Computed values

When CuBrCl (Cmc2₁, No. 36) is calculated with r²SCAN+D4, the volume per atom is 24 Å³/atom.
When LiZn₂BO₄ (Pmn2₁, No. 31) is calculated with r²SCAN, the volume per atom is 9 Å³/atom.
When K2AgNbS4 (Fddd) is calculated with r²SCAN+rVV10, the volume per atom is 27 Å³/atom. Experimentally, it has a volume of 27.62 Å³/atom (diffraction).
We ran r²SCAN on ScCrC₂ (P6₃/mmc, No. 194) (no spin) and found that its volume per atom is 10 Å³/atom.
When layered LiFeO2 (R-3m) is calculated with r²SCAN, the volume per atom is 9 Å³/atom.
We ran PBE on SrPb₂WO₆ (P2₁/c, No. 14) and found that its volume per atom is 16 Å³/atom.
When TaVW₂ (Immm, No. 71) is calculated with r²SCAN, the volume per atom is 16 Å³/atom.
We ran r²SCAN+U on SrCoTeO6 (P312) and found that its volume per atom is 13 Å³/atom.
We ran r²SCAN on ThRhSn (Pnma, No. 62) and found that its volume per atom is 23 Å³/atom.
We ran r²SCAN+rVV10 on NaYCl₄ (P2/c, No. 13) and found that its volume per atom is 27 Å³/atom.
When Na₂FeGeS₄ (I-4, No. 82) is calculated with r²SCAN, the volume per atom is 23 Å³/atom.
We ran rev-vdW-DF2 on Lu₂O₂Se (P6₃/mmc, No. 194) and found that its volume per atom is 16 Å³/atom.